Relaxed structures from a DFT study of Be on Nb's site in Nb2O5 (C2/c)

They can include metastable forms and reference structures, such as a clean host or a free molecule. Learned potentials proposed many of the starting structures, and made any amorphous part.

A periodic cell (BeNb47O120, charge -1), relaxed in r2SCAN with forces of up to 0.11 eV/Å left:
168
Lattice="-12.7944 0 -0.0595 -3.5454 7.3394 -10.813 -3.5454 -7.3394 -10.813" pbc="T T T"
O -7.467 0.449 -20.066
Be -18.821 1.076 -19.764
O -10.251 -0.383 -19.608
O -12.778 0.306 -19.146
O -15.627 -0.308 -18.763
O -18.183 0.37 -18.34
O -11.754 -2.086 -18.243
Nb -16.337 1.261 -17.661
Nb -9.944 -1.167 -17.583
Nb -6.355 -1.178 -17.606
Nb -12.754 1.309 -17.616
O -8.156 -0.483 -17.53
O -14.545 1.977 -17.528
O -17.37 -2.092 -16.984
O -17.367 2.794 -16.952
O -10.967 0.379 -16.943
O -13.492 -0.283 -16.504
O -7.076 -2.743 -16.418
O -7.086 2.148 -16.442
O -9.952 -2.171 -16.052
O -16.363 0.254 -16.1
O -9.928 2.744 -16.056
O -12.463 -2.798 -15.56
O -12.462 2.111 -15.555
O -6.07 -0.374 -15.532
Nb -13.476 -1.23 -14.967
O -8.862 -4.424 -14.87
Nb -10.645 -3.707 -14.889
Nb -7.058 -3.71 -14.886
O -15.255 -1.991 -14.905
Nb -17.039 -1.249 -14.929
O -8.876 0.472 -14.889
Nb -10.659 1.224 -14.899
Nb -7.084 1.175 -14.899
O -15.279 2.911 -14.903
Nb -17.072 3.627 -14.932
Nb -13.507 3.659 -14.88
O -11.676 -0.345 -14.264
O -5.257 -2.819 -14.206
O -5.28 2.073 -14.215
O -11.67 4.533 -14.231
O -14.195 0.296 -13.779
O -7.781 -2.161 -13.728
O -7.8 2.717 -13.715
O -14.185 5.163 -13.688
O -14.206 -4.664 -13.638
O -17.049 -5.189 -13.397
O -10.647 -2.692 -13.367
O -17.032 -0.292 -13.376
O -17.075 4.596 -13.384
O -10.65 2.17 -13.347
O -13.172 -2.031 -12.922
O -13.167 2.802 -12.86
O -6.761 -4.536 -12.825
O -6.75 0.358 -12.841
O -6.796 5.248 -12.838
Nb -11.374 -6.108 -12.185
Nb -7.799 -6.066 -12.175
O -9.604 -5.359 -12.191
Nb -4.947 -3.658 -12.16
Nb -14.053 -3.511 -12.222
Nb -7.748 -1.199 -12.183
Nb -11.281 -1.113 -12.22
O -9.518 -0.4 -12.183
Nb -14.183 1.254 -12.226
Nb -4.968 1.269 -12.168
O -15.97 1.979 -12.219
Nb -11.386 3.732 -12.181
Nb -7.81 3.696 -12.178
O -9.587 4.434 -12.185
Nb -5.019 6.131 -12.168
Nb -14.264 6.234 -12.176
O -15.918 -3.041 -12.115
O -12.375 0.383 -11.566
O -12.453 -4.559 -11.507
O -5.95 -2.092 -11.515
O -5.994 2.803 -11.514
O -12.397 5.246 -11.526
O -14.883 -0.32 -11.072
O -14.935 4.599 -11.071
O -8.498 -2.699 -11.035
O -8.518 2.168 -11.006
O -8.523 7.062 -11.02
O -11.365 -2.133 -10.734
O -11.362 2.73 -10.652
O -11.393 -7.071 -10.637
O -4.939 -4.655 -10.635
O -4.947 0.282 -10.631
O -4.963 5.167 -10.623
O -14.345 -6.48 -10.272
O -7.514 -5.234 -10.165
O -13.915 -2.888 -10.18
O -13.888 2.069 -10.18
O -13.921 6.818 -10.183
O -7.462 -0.354 -10.133
O -7.484 4.537 -10.14
Nb -5.583 -6.207 -9.463
O -10.269 -4.406 -9.521
Nb -12.077 -3.72 -9.48
Nb -8.485 -3.719 -9.505
O -3.885 -1.999 -9.459
Nb -14.9 -1.279 -9.515
Nb -5.669 -1.251 -9.459
O -10.294 0.448 -9.497
Nb -12.08 1.183 -9.507
Nb -8.507 1.171 -9.476
O -3.909 2.888 -9.466
Nb -14.914 3.621 -9.541
Nb -5.688 3.629 -9.458
O -10.267 5.339 -9.479
Nb -12.047 6.042 -9.483
Nb -8.481 6.101 -9.475
O -13.114 -0.357 -8.87
O -13.109 4.508 -8.859
O -6.693 -2.786 -8.825
O -6.709 2.085 -8.811
O -12.871 -5.159 -8.672
O -2.759 -4.72 -8.356
O -9.226 -2.136 -8.334
O -2.837 0.261 -8.314
O -9.232 2.712 -8.313
O -2.847 5.137 -8.297
O -12.016 -2.627 -7.997
O -12.076 2.156 -7.964
O -5.712 -5.155 -7.936
O -5.663 -0.274 -7.921
O -5.682 4.607 -7.923
O -8.213 -4.487 -7.452
O -14.573 -2.129 -7.511
O -14.598 2.788 -7.478
O -8.189 0.368 -7.436
Nb -2.784 -3.714 -6.862
Nb -6.352 -3.629 -6.799
O -4.571 -2.928 -6.805
Nb -12.764 -1.191 -6.812
Nb -9.212 -1.19 -6.791
O -10.996 -0.429 -6.767
Nb -2.825 1.249 -6.775
Nb -6.397 1.27 -6.76
O -4.609 1.991 -6.768
Nb -12.806 3.698 -6.808
Nb -9.23 3.716 -6.789
O -11.021 4.434 -6.806
O -13.825 0.35 -6.166
O -7.411 -2.077 -6.118
O -7.425 2.811 -6.109
O -9.95 -2.702 -5.611
O -3.559 -0.287 -5.617
O -9.952 2.201 -5.593
O -12.788 -2.17 -5.272
O -12.795 2.715 -5.272
O -6.384 0.291 -5.224
O -2.524 -2.814 -4.727
O -8.907 -0.338 -4.729
O -2.516 2.067 -4.726
O -5.333 -1.996 -4.079
Nb -7.115 -1.271 -4.081
Nb -3.538 -1.285 -4.092
O -11.722 0.451 -4.102
Nb -13.516 1.159 -4.118
Nb -9.94 1.188 -4.075
O -1.752 -0.375 -3.41
O -8.14 2.105 -3.4
O -4.245 0.269 -2.887
O -7.106 -0.284 -2.531
O -9.617 0.351 -2.056
O -12.505 -0.445 -1.466
O -2.456 0.352 -0.667

A periodic cell (BeNb47O120, charge +1), relaxed in r2SCAN with forces of up to 0.21 eV/Å left:
168
Lattice="-12.7944 0 -0.0595 -3.5454 7.3394 -10.813 -3.5454 -7.3394 -10.813" pbc="T T T"
O -17.37 -0.211 -20.896
O -7.393 0.505 -20.124
O -10.231 -0.382 -19.623
Be -18.951 1.155 -19.499
O -12.768 0.304 -19.169
O -15.625 -0.339 -18.728
O -11.745 -2.082 -18.25
O -18.226 0.392 -18.247
O -14.614 1.982 -17.702
Nb -9.956 -1.165 -17.576
Nb -6.388 -1.222 -17.55
Nb -16.385 1.201 -17.599
Nb -12.803 1.309 -17.648
O -8.162 -0.47 -17.536
O -17.361 -2.083 -16.96
O -17.359 2.791 -16.986
O -10.989 0.374 -16.947
O -13.522 -0.255 -16.508
O -7.088 -2.753 -16.396
O -7.093 2.17 -16.411
O -9.944 2.744 -16.064
O -9.945 -2.165 -16.045
O -16.325 0.28 -16.047
O -12.465 -2.78 -15.568
O -12.486 2.097 -15.587
O -6.059 -0.373 -15.506
Nb -13.495 -1.222 -14.976
O -8.877 -4.438 -14.878
Nb -7.08 -3.752 -14.868
Nb -10.661 -3.702 -14.896
O -15.262 -1.984 -14.903
Nb -17.067 -1.283 -14.895
O -8.884 0.475 -14.881
Nb -10.655 1.228 -14.923
Nb -7.086 1.183 -14.882
O -15.269 2.906 -14.926
Nb -17.058 3.626 -14.929
Nb -13.489 3.638 -14.922
O -5.264 -2.834 -14.199
O -11.673 -0.35 -14.243
O -5.276 2.079 -14.213
O -11.697 4.547 -14.239
O -14.19 0.31 -13.785
O -14.228 5.197 -13.753
O -14.227 -4.659 -13.677
O -7.78 -2.171 -13.726
O -7.799 2.724 -13.714
O -17.043 -5.195 -13.387
O -10.661 -2.698 -13.361
O -17.041 -0.298 -13.364
O -10.678 2.188 -13.372
O -17.033 4.614 -13.393
O -13.181 -2.024 -12.937
O -13.189 2.833 -12.865
O -6.76 -4.539 -12.833
O -6.761 0.361 -12.834
O -6.769 5.254 -12.836
Nb -14.081 -3.502 -12.269
Nb -11.289 -1.084 -12.273
Nb -11.343 -6.124 -12.215
Nb -7.788 -6.079 -12.168
O -9.583 -5.351 -12.212
Nb -4.955 -3.662 -12.159
O -15.938 -3.018 -12.15
Nb -7.74 -1.203 -12.187
O -9.541 -0.411 -12.182
Nb -14.194 1.273 -12.234
Nb -4.971 1.275 -12.162
O -15.975 1.995 -12.223
Nb -11.386 3.738 -12.194
Nb -7.8 3.717 -12.185
O -9.593 4.438 -12.191
Nb -14.216 6.178 -12.232
Nb -4.963 6.15 -12.168
O -12.488 -4.588 -11.557
O -12.371 0.379 -11.582
O -5.969 -2.093 -11.522
O -5.99 2.81 -11.517
O -12.411 5.288 -11.504
O -14.881 -0.311 -11.082
O -8.516 -2.71 -11.042
O -8.511 2.179 -11.019
O -14.895 4.711 -10.995
O -8.502 7.049 -11.035
O -11.315 -7.078 -10.662
O -11.41 -2.159 -10.734
O -11.372 2.738 -10.671
O -4.944 -4.636 -10.624
O -4.956 0.286 -10.628
O -4.952 5.174 -10.63
O -7.499 -5.243 -10.165
O -13.961 -2.926 -10.211
O -13.888 2.088 -10.188
O -7.474 -0.357 -10.143
O -7.47 4.533 -10.144
O -14.052 -6.126 -9.841
O -10.295 -4.436 -9.558
Nb -12.032 -3.651 -9.629
Nb -5.561 -6.207 -9.472
Nb -8.479 -3.728 -9.519
O -3.898 -1.992 -9.473
Nb -14.912 -1.285 -9.539
Nb -5.683 -1.246 -9.468
O -10.298 0.464 -9.52
Nb -12.084 1.182 -9.51
Nb -8.506 1.184 -9.492
O -3.885 2.91 -9.479
Nb -14.896 3.634 -9.511
Nb -5.676 3.634 -9.459
O -10.246 5.334 -9.455
Nb -12 6.05 -9.47
Nb -8.445 6.096 -9.481
O -13.024 -5.473 -9.018
O -13.096 -0.391 -8.895
O -13.091 4.537 -8.854
O -6.709 -2.799 -8.837
O -6.703 2.088 -8.819
O -9.246 -2.161 -8.355
O -2.812 -4.663 -8.268
O -2.822 0.267 -8.327
O -9.23 2.719 -8.326
O -2.839 5.146 -8.273
O -12.142 -2.806 -8.021
O -12.081 2.159 -7.974
O -5.705 -5.167 -7.943
O -5.672 -0.278 -7.927
O -5.677 4.61 -7.924
O -8.23 -4.501 -7.464
O -14.606 -2.09 -7.511
O -8.196 0.364 -7.454
O -14.594 2.799 -7.486
Nb -6.376 -3.637 -6.815
Nb -2.816 -3.635 -6.783
O -4.609 -2.897 -6.782
Nb -12.8 -1.202 -6.834
Nb -9.216 -1.194 -6.82
O -11.019 -0.49 -6.845
Nb -2.824 1.246 -6.784
Nb -6.402 1.274 -6.777
O -4.605 1.981 -6.779
Nb -12.796 3.708 -6.801
Nb -9.225 3.713 -6.798
O -11.015 4.435 -6.797
O -13.81 0.34 -6.177
O -7.424 -2.086 -6.133
O -7.425 2.815 -6.114
O -9.953 -2.721 -5.643
O -3.54 -0.286 -5.611
O -9.951 2.191 -5.614
O -12.789 -2.188 -5.302
O -12.792 2.717 -5.273
O -6.391 0.285 -5.244
O -8.919 -0.347 -4.753
O -2.513 -2.812 -4.721
O -2.512 2.063 -4.731
O -5.329 -1.988 -4.076
Nb -7.112 -1.275 -4.113
Nb -3.535 -1.267 -4.072
O -11.719 0.442 -4.122
Nb -13.502 1.165 -4.115
Nb -9.937 1.185 -4.093
O -1.731 -0.373 -3.406
O -8.141 2.104 -3.42
O -4.237 0.275 -2.895
O -7.11 -0.283 -2.56
O -9.625 0.363 -2.046
O -12.444 -0.415 -1.403
O -2.427 0.36 -0.674

A periodic cell (BeNb47O120, charge +3), relaxed in r2SCAN:
168
Lattice="-12.7944 0 -0.0595 -3.5454 7.3394 -10.813 -3.5454 -7.3394 -10.813" pbc="T T T"
O -17.644 -0.326 -20.922
O -7.383 0.349 -20.172
Be -18.839 -0.34 -19.786
O -10.229 -0.361 -19.63
O -12.784 0.313 -19.185
O -15.662 -0.269 -18.842
O -11.735 -2.074 -18.253
O -18.226 0.27 -18.299
Nb -16.485 1.158 -17.661
Nb -12.868 1.318 -17.667
O -14.67 1.952 -17.712
Nb -9.968 -1.149 -17.574
O -8.155 -0.478 -17.501
Nb -6.43 -1.292 -17.38
O -10.98 0.383 -16.954
O -17.428 2.791 -16.98
O -17.352 -2.114 -16.919
O -13.508 -0.245 -16.525
O -7.093 2.144 -16.496
O -7.103 -2.837 -16.405
O -16.361 0.266 -16.088
O -9.912 2.763 -16.07
O -9.939 -2.161 -16.044
O -12.457 -2.772 -15.565
O -12.458 2.084 -15.621
O -6.065 -0.375 -15.519
Nb -13.478 -1.207 -14.983
Nb -10.627 1.232 -14.956
Nb -10.656 -3.674 -14.889
O -15.237 -1.987 -14.894
Nb -17.029 -1.286 -14.886
O -8.856 0.485 -14.893
Nb -7.078 1.228 -14.901
O -15.207 2.855 -14.906
Nb -16.936 3.598 -14.903
Nb -13.417 3.633 -14.949
O -8.874 -4.444 -14.848
Nb -7.08 -3.799 -14.797
O -11.651 -0.337 -14.261
O -11.687 4.553 -14.253
O -5.254 -2.826 -14.181
O -5.264 2.098 -14.248
O -14.175 0.315 -13.786
O -14.254 5.165 -13.833
O -7.774 -2.156 -13.741
O -7.778 2.75 -13.749
O -14.197 -4.659 -13.647
O -17.027 -5.184 -13.372
O -10.643 -2.679 -13.354
O -17.025 -0.28 -13.372
O -10.663 2.189 -13.395
O -17.035 4.608 -13.393
O -13.154 -1.997 -12.951
O -6.746 0.375 -12.863
O -13.166 2.834 -12.871
O -6.761 -4.519 -12.802
O -6.785 5.297 -12.837
Nb -14.036 -3.47 -12.26
Nb -11.256 -1.025 -12.299
Nb -14.224 6.1 -12.294
Nb -11.387 -6.103 -12.223
Nb -7.705 -1.193 -12.201
O -9.506 -0.381 -12.186
Nb -14.197 1.289 -12.243
Nb -4.965 1.288 -12.171
O -15.976 2.019 -12.243
Nb -11.367 3.712 -12.199
Nb -7.787 3.728 -12.194
O -9.578 4.436 -12.209
Nb -4.964 6.158 -12.171
O -9.605 -5.336 -12.15
Nb -4.902 -3.642 -12.15
O -15.905 -2.993 -12.134
Nb -7.815 -5.996 -12.031
O -12.362 0.407 -11.577
O -12.432 -4.517 -11.539
O -5.954 -2.088 -11.531
O -5.985 2.824 -11.531
O -12.401 5.278 -11.523
O -14.886 -0.272 -11.074
O -14.898 4.641 -11.054
O -8.503 -2.706 -11.05
O -8.503 2.186 -11.034
O -8.515 7.05 -11.049
O -11.437 -7.066 -10.666
O -11.357 -2.076 -10.733
O -11.353 2.744 -10.66
O -14.113 -6.236 -10.584
O -4.891 -4.642 -10.614
O -4.947 0.31 -10.628
O -4.948 5.17 -10.64
O -13.898 -2.827 -10.222
O -13.89 2.114 -10.182
O -7.468 4.542 -10.155
O -7.482 -5.233 -10.147
O -7.458 -0.348 -10.143
O -14.382 -5.39 -9.562
Nb -11.959 -3.526 -9.599
Nb -5.476 -6.216 -9.488
O -10.275 -4.414 -9.519
Nb -8.468 -3.674 -9.502
O -3.887 -1.99 -9.501
Nb -14.915 -1.258 -9.539
Nb -5.664 -1.219 -9.465
O -10.288 0.477 -9.491
Nb -12.07 1.182 -9.509
Nb -8.488 1.198 -9.504
Nb -14.868 3.648 -9.508
Nb -5.667 3.646 -9.455
Nb -11.959 6.022 -9.523
Nb -8.408 6.116 -9.473
O -3.863 2.959 -9.419
O -10.226 5.332 -9.448
O -13.15 -5.102 -8.852
O -13.086 4.554 -8.853
O -6.692 -2.79 -8.844
O -13.096 -0.371 -8.847
O -6.691 2.093 -8.816
O -9.225 -2.13 -8.357
O -2.763 5.435 -8.388
O -2.817 0.277 -8.301
O -9.216 2.726 -8.327
O -5.627 -5.178 -7.951
O -12.034 -2.684 -7.988
O -12.094 2.167 -7.976
O -5.652 -0.277 -7.916
O -5.665 4.629 -7.928
O -8.198 -4.506 -7.461
O -14.616 -2.167 -7.537
O -14.626 2.868 -7.479
O -8.182 0.373 -7.449
O -4.543 -2.959 -6.877
Nb -6.382 -3.673 -6.849
Nb -12.751 -1.163 -6.825
Nb -9.172 -1.178 -6.805
O -10.991 -0.459 -6.762
Nb -6.393 1.288 -6.771
Nb -2.811 1.27 -6.772
O -4.599 1.981 -6.758
Nb -12.776 3.709 -6.797
Nb -9.214 3.717 -6.801
O -11.006 4.449 -6.801
Nb -2.783 -3.416 -6.37
O -13.812 0.351 -6.164
O -7.388 -2.086 -6.149
O -7.416 2.821 -6.11
O -9.925 -2.742 -5.675
O -3.535 -0.279 -5.605
O -9.942 2.198 -5.612
O -12.841 -2.215 -5.311
O -12.774 2.704 -5.272
O -6.375 0.292 -5.235
O -8.898 -0.344 -4.752
O -2.514 2.058 -4.701
O -2.575 -2.752 -4.647
O -5.313 -1.976 -4.068
Nb -7.099 -1.251 -4.106
O -11.701 0.434 -4.109
Nb -13.466 1.175 -4.103
Nb -9.925 1.197 -4.091
Nb -3.631 -1.032 -3.942
O -1.726 -0.355 -3.395
O -8.135 2.113 -3.402
O -4.29 0.408 -2.882
O -7.087 -0.266 -2.551
O -9.612 0.31 -2.065
O -12.431 -0.452 -1.452
O -2.428 0.37 -0.673

A periodic cell (BeNb47O120, charge -2, atomic moments summing to 0.8 μB), relaxed in r2SCAN with forces of up to 0.12 eV/Å left:
168
Lattice="-12.7944 0 -0.0595 -3.5454 7.3394 -10.813 -3.5454 -7.3394 -10.813" pbc="T T T"
O -7.405 0.645 -20.319
O -10.222 -0.394 -19.63
O -12.776 0.252 -19.125
O -15.58 -0.334 -18.737
O -11.736 -2.099 -18.251
O -18.123 0.327 -18.156
Nb -16.398 1.239 -17.671
Nb -9.938 -1.182 -17.582
Nb -6.368 -1.148 -17.599
O -8.167 -0.442 -17.598
Nb -12.795 1.243 -17.577
O -14.554 1.939 -17.552
O -17.375 -2.108 -16.961
O -17.362 2.812 -16.957
O -10.952 0.346 -16.93
O -7.105 -2.727 -16.427
O -13.455 -0.314 -16.391
O -7.077 2.139 -16.432
O -9.933 -2.187 -16.054
O -16.339 0.272 -16.071
O -9.933 2.704 -16.045
O -12.456 -2.849 -15.555
O -12.452 2.068 -15.551
O -6.086 -0.388 -15.511
O -8.86 -4.454 -14.884
Nb -10.643 -3.728 -14.886
Nb -7.077 -3.69 -14.892
O -15.278 -2.026 -14.925
Nb -13.484 -1.327 -14.855
Nb -17.036 -1.239 -14.94
O -8.867 0.437 -14.891
Nb -10.662 1.15 -14.88
Nb -7.087 1.166 -14.884
O -15.275 2.894 -14.905
Nb -17.064 3.616 -14.927
Nb -13.488 3.611 -14.905
O -5.287 -2.804 -14.219
O -11.681 -0.379 -14.247
O -5.285 2.071 -14.213
O -11.669 4.504 -14.247
O -14.185 -4.648 -13.735
O -7.818 -2.174 -13.72
O -14.217 0.255 -13.73
O -7.806 2.722 -13.727
O -14.185 5.14 -13.741
O -17.054 -5.168 -13.391
O -10.631 -2.76 -13.352
O -17.052 -0.287 -13.378
O -10.644 2.141 -13.351
O -17.063 4.593 -13.38
O -13.167 -2.115 -12.852
O -13.17 2.785 -12.866
O -6.782 -4.531 -12.839
O -6.793 0.359 -12.83
O -6.783 5.25 -12.836
Nb -11.38 -6.073 -12.194
Nb -7.784 -6.064 -12.186
O -9.595 -5.376 -12.171
Nb -4.974 -3.586 -12.182
O -15.989 -2.872 -12.23
Nb -11.456 -1.251 -12.179
Nb -7.857 -1.178 -12.186
O -9.624 -0.486 -12.22
Nb -4.982 1.246 -12.165
Nb -14.2 1.25 -12.207
O -15.989 1.982 -12.215
Nb -11.368 3.695 -12.193
Nb -7.799 3.699 -12.187
O -9.576 4.423 -12.196
Nb -4.981 6.144 -12.171
Nb -14.215 6.169 -12.219
Nb -14.283 -3.805 -12.085
O -12.367 5.215 -11.578
O -12.354 -4.531 -11.525
O -6.003 -2.066 -11.515
O -12.411 0.356 -11.52
O -5.997 2.802 -11.519
O -14.95 -5.138 -10.998
O -8.514 -2.725 -11.011
O -14.925 -0.277 -11.031
O -8.521 2.158 -11.02
O -14.904 4.673 -11.014
O -8.52 7.059 -11.019
O -11.463 -7.076 -10.641
O -4.984 -4.574 -10.645
O -11.326 -2.154 -10.63
O -4.973 0.279 -10.623
O -11.357 2.712 -10.65
O -4.957 5.175 -10.626
O -7.498 -5.252 -10.16
O -13.894 2.099 -10.163
O -13.833 6.884 -10.213
O -13.865 -2.796 -10.149
O -7.5 -0.366 -10.137
O -7.476 4.527 -10.143
Be -15.589 -5.562 -9.675
Nb -5.628 -6.19 -9.485
O -10.283 -4.441 -9.479
Nb -12.104 -3.757 -9.458
Nb -8.509 -3.739 -9.485
O -3.902 -1.992 -9.46
Nb -14.903 -1.274 -9.503
Nb -5.694 -1.284 -9.474
O -10.3 0.451 -9.476
Nb -12.086 1.177 -9.502
Nb -8.515 1.172 -9.483
O -3.905 2.893 -9.489
Nb -14.929 3.628 -9.497
Nb -5.7 3.624 -9.468
O -10.257 5.317 -9.512
Nb -12.041 6.043 -9.467
Nb -8.489 6.091 -9.48
O -12.955 -5.241 -8.752
O -6.71 -2.81 -8.812
O -13.116 -0.353 -8.834
O -6.708 2.076 -8.821
O -13.101 4.527 -8.845
O -2.819 -4.583 -8.383
O -9.227 -2.167 -8.316
O -2.841 0.274 -8.289
O -9.226 2.722 -8.326
O -2.831 5.17 -8.313
O -12.088 2.167 -7.965
O -5.698 -5.169 -7.943
O -12.068 -2.699 -7.946
O -5.684 -0.286 -7.941
O -5.668 4.59 -7.928
O -14.602 -2.092 -7.465
O -14.605 2.81 -7.482
O -8.221 -4.549 -7.431
O -8.199 0.358 -7.441
Nb -6.386 -3.67 -6.777
Nb -2.81 -3.685 -6.819
O -4.599 -2.94 -6.764
Nb -12.779 -1.2 -6.797
Nb -9.21 -1.197 -6.782
O -11.001 -0.458 -6.772
Nb -6.394 1.248 -6.77
Nb -2.821 1.254 -6.753
O -4.609 1.983 -6.77
Nb -12.799 3.707 -6.793
Nb -9.217 3.708 -6.789
O -11.008 4.426 -6.802
O -13.823 0.357 -6.15
O -7.418 -2.101 -6.119
O -7.419 2.79 -6.126
O -9.946 -2.738 -5.623
O -3.557 -0.282 -5.601
O -9.943 2.153 -5.642
O -12.784 2.711 -5.268
O -12.791 -2.164 -5.247
O -6.387 0.27 -5.233
O -2.524 -2.815 -4.713
O -8.912 -0.362 -4.728
O -2.513 2.085 -4.72
O -5.333 -1.996 -4.074
Nb -7.13 -1.277 -4.071
Nb -3.548 -1.286 -4.077
O -11.729 0.446 -4.106
Nb -13.519 1.173 -4.102
Nb -9.955 1.2 -4.089
O -1.746 -0.371 -3.399
O -8.121 2.058 -3.407
O -4.252 0.268 -2.895
O -7.108 -0.301 -2.527
O -9.63 0.35 -2.042
O -12.455 -0.463 -1.466
O -2.453 0.357 -0.7

A periodic cell (BeNb47O120, atomic moments summing to 0.9 μB), relaxed in r2SCAN with forces of up to 0.24 eV/Å left:
168
Lattice="-12.7944 0 -0.0595 -3.5454 7.3394 -10.813 -3.5454 -7.3394 -10.813" pbc="T T T"
O -17.544 -0.375 -21.018
O -7.452 0.484 -20.054
O -10.242 -0.38 -19.616
Be -18.906 1.136 -19.56
O -12.78 0.299 -19.169
O -15.643 -0.303 -18.79
O -18.209 0.388 -18.285
O -11.741 -2.087 -18.242
Nb -16.34 1.273 -17.66
Nb -9.936 -1.181 -17.574
Nb -6.36 -1.2 -17.581
Nb -12.752 1.294 -17.637
O -14.541 1.976 -17.56
O -8.152 -0.482 -17.527
O -17.37 -2.095 -16.979
O -10.958 0.371 -16.951
O -17.357 2.807 -16.954
O -13.488 -0.288 -16.518
O -7.085 -2.748 -16.412
O -7.084 2.168 -16.422
O -16.356 0.25 -16.115
O -9.935 2.74 -16.06
O -9.94 -2.175 -16.041
O -12.458 -2.798 -15.56
O -12.453 2.075 -15.58
O -6.065 -0.373 -15.522
Nb -13.475 -1.228 -14.974
O -8.864 -4.429 -14.861
Nb -10.648 -3.71 -14.886
Nb -7.063 -3.713 -14.874
O -15.251 -1.987 -14.905
Nb -17.036 -1.247 -14.927
O -8.864 0.465 -14.882
Nb -10.639 1.204 -14.905
Nb -7.07 1.182 -14.892
O -15.276 2.895 -14.929
Nb -17.059 3.63 -14.929
Nb -13.489 3.605 -14.948
O -11.669 -0.349 -14.267
O -11.696 4.535 -14.251
O -5.255 -2.815 -14.205
O -5.277 2.083 -14.213
O -14.189 0.303 -13.789
O -14.229 5.157 -13.815
O -7.779 -2.158 -13.726
O -7.802 2.724 -13.714
O -14.211 -4.66 -13.644
O -17.045 -5.184 -13.391
O -10.649 -2.699 -13.364
O -17.027 -0.282 -13.38
O -10.661 2.179 -13.362
O -17.054 4.607 -13.384
O -13.17 -2.027 -12.93
O -13.184 2.821 -12.882
O -6.762 -4.532 -12.824
O -6.748 0.365 -12.836
O -6.781 5.253 -12.833
Nb -14.239 6.138 -12.292
Nb -11.375 -6.11 -12.2
Nb -7.792 -6.063 -12.168
O -9.61 -5.37 -12.177
Nb -4.944 -3.645 -12.163
Nb -14.057 -3.502 -12.232
Nb -7.748 -1.191 -12.182
Nb -11.287 -1.117 -12.218
O -9.524 -0.405 -12.181
Nb -14.183 1.261 -12.236
Nb -4.964 1.272 -12.163
O -15.967 1.989 -12.224
Nb -11.387 3.728 -12.207
Nb -7.806 3.706 -12.182
O -9.596 4.437 -12.19
Nb -4.99 6.145 -12.166
O -15.918 -3.027 -12.121
O -12.375 0.388 -11.571
O -12.49 -4.593 -11.505
O -5.952 -2.087 -11.515
O -5.991 2.809 -11.515
O -12.42 5.273 -11.525
O -14.883 -0.309 -11.075
O -14.911 4.643 -11.062
O -8.498 -2.703 -11.041
O -8.514 2.177 -11.01
O -8.516 7.049 -11.026
O -11.387 -2.152 -10.74
O -11.371 2.745 -10.672
O -11.422 -7.088 -10.647
O -4.937 -4.642 -10.635
O -4.947 0.287 -10.628
O -4.957 5.174 -10.625
O -14.453 -6.45 -10.168
O -7.51 -5.236 -10.164
O -13.923 -2.884 -10.184
O -13.888 2.087 -10.188
O -7.463 -0.351 -10.136
O -7.473 4.533 -10.139
Nb -5.585 -6.184 -9.467
O -10.278 -4.404 -9.524
Nb -12.089 -3.726 -9.475
Nb -8.494 -3.713 -9.509
O -3.885 -1.989 -9.458
Nb -14.9 -1.271 -9.521
Nb -5.672 -1.249 -9.458
O -10.296 0.461 -9.508
Nb -12.082 1.185 -9.515
Nb -8.504 1.179 -9.482
O -3.892 2.898 -9.477
Nb -14.903 3.633 -9.534
Nb -5.678 3.626 -9.462
Nb -11.981 6.019 -9.485
Nb -8.436 6.105 -9.474
O -10.246 5.315 -9.438
O -13.107 -0.354 -8.874
O -13.103 4.532 -8.87
O -6.696 -2.785 -8.825
O -6.703 2.088 -8.813
O -12.919 -5.198 -8.722
O -2.791 -4.673 -8.298
O -9.224 -2.132 -8.347
O -2.833 0.273 -8.315
O -9.226 2.715 -8.313
O -2.841 5.151 -8.298
O -12.038 -2.654 -7.985
O -12.077 2.17 -7.978
O -5.713 -5.151 -7.937
O -5.664 -0.272 -7.92
O -5.672 4.608 -7.927
O -8.214 -4.494 -7.458
O -14.578 -2.095 -7.501
O -14.596 2.802 -7.492
O -8.187 0.371 -7.443
Nb -2.796 -3.652 -6.809
Nb -6.365 -3.625 -6.797
O -4.59 -2.903 -6.783
Nb -12.767 -1.18 -6.808
Nb -9.212 -1.182 -6.804
O -10.996 -0.43 -6.783
Nb -6.395 1.271 -6.763
Nb -2.821 1.257 -6.776
O -4.606 1.993 -6.767
Nb -12.798 3.699 -6.807
Nb -9.224 3.717 -6.789
O -11.016 4.438 -6.805
O -13.821 0.361 -6.167
O -7.415 -2.073 -6.121
O -7.423 2.809 -6.106
O -9.941 -2.734 -5.658
O -3.55 -0.278 -5.607
O -9.954 2.201 -5.599
O -12.787 -2.16 -5.271
O -12.787 2.721 -5.272
O -6.389 0.291 -5.224
O -2.519 -2.805 -4.718
O -8.918 -0.34 -4.739
O -2.512 2.076 -4.724
O -5.335 -1.987 -4.07
Nb -7.119 -1.27 -4.092
Nb -3.54 -1.27 -4.077
O -11.726 0.451 -4.107
Nb -13.516 1.169 -4.114
Nb -9.947 1.191 -4.082
O -1.745 -0.367 -3.403
O -8.144 2.096 -3.389
O -4.246 0.277 -2.883
O -7.124 -0.29 -2.535
O -9.643 0.335 -2.053
O -12.462 -0.449 -1.442
O -2.446 0.36 -0.671
